{"formula": "La1 Pb3", "sg": "Pm-3m, #221", "case": "at p = 2 GPa", "xc": "GGA-PBE", "atomic volume [Å³ per atom]": 29.5, "measured": "La1 Pb3 (Pm-3m) at ambient pressure: volume = 30.16 Å³/atom (diffraction)"}
{"formula": "YAlN2", "sg": "P3m1", "xc": "MACE-MPA-0+D3(BJ) (machine-learned potential)", "lowest zone-centre optic mode frequency (negative when imaginary) [cm⁻¹]": 147.4}
{"formula": "Ag1 Al1 S2", "sg": "P3m1, #156", "case": "uniaxial [0001] strain of +0.75%", "xc": "GGA-PBE", "atomic volume [Å³ per atom]": 18.7, "measured": "unstrained Ag1 Al1 S2 (P3m1): volume = 18.14 Å³/atom (diffraction)"}
{"formula": "epsilon-ZrH2", "case": "at p = 16 GPa", "xc": "GGA-PBEsol", "atomic volume [Å³ per atom]": 8.1, "measured": "ZrH2 (I4/mmm) at ambient pressure: volume = 9.25 Å³/atom (diffraction)"}
{"formula": "I1 P1 Sr2", "sg": "R-3m, #166", "xc": "PET-OMat-S+D3(BJ) (machine-learned potential)", "atomic volume [Å³ per atom]": 33.5}
{"formula": "vacancy-ordered double perovskite Rb2SnCl6", "case": "at p = 1 GPa", "xc": "GGA-PBEsol", "atomic volume [Å³ per atom]": 26.7, "measured": "Rb2SnCl6 (Fm-3m) at ambient pressure: volume = 28.94 Å³/atom (diffraction)"}
{"formula": "In2GaN3", "sg": "I4/mmm", "xc": "GGA-PBEsol", "remark": "without LO-TO splitting", "highest optical phonon frequency at Γ [cm⁻¹]": 625}
{"formula": "Ca1 Cd2 P2", "sg": "P-3m1, #164", "case": "+2.4% (0001) biaxial strain, out-of-plane dimension fixed", "xc": "GGA-PBEsol", "E_strained − E_unstrained [meV/atom]": 11.64, "mean in-plane stress σ∥ (positive = tensile) [GPa]": 3.642}
{"formula": "CaH2", "sg": "Fm-3m", "xc": "LDA", "isotropic shear modulus μ (Hill approximation) [GPa]": 34.42, "aggregate Young's modulus Y (VRH) [GPa]": 84.08, "elastic stiffness constant C11 [GPa]": 100.1, "elastic stiffness constant C12 [GPa]": 25.46, "elastic stiffness constant C44 [GPa]": 32.61, "VRH Poisson's ratio": 0.222}
{"formula": "magnesite (MgCO3)", "sg": "R-3c, #167", "case": "-1% equibiaxial strain in (0001)", "xc": "PET-MAD-S 1.6+D3(BJ) (machine-learned potential)", "E_strained − E_unstrained [meV/atom]": 1.785, "mean in-plane stress σ∥ (positive = tensile) [GPa]": -3.142}
{"formula": "c-BAs", "case": "-2.25% [110] uniaxial strain, lateral dimensions fixed", "xc": "GGA-PBEsol", "⟨dNN⟩ [angstrom]": 2.044, "minimum first-shell coordination distance d_min of B [angstrom]": 2.044, "first-shell B bond distance (max.) [angstrom]": 2.062}
{"formula": "cubic CsK2Sb", "case": "at p = 1.5 GPa", "xc": "HSE", "computed electronic band gap [eV]": 1.94, "measured": "CsK2Sb (cubic, AlCu2Mn type, Fm-3m): band gap = 1.0 eV (p-type)"}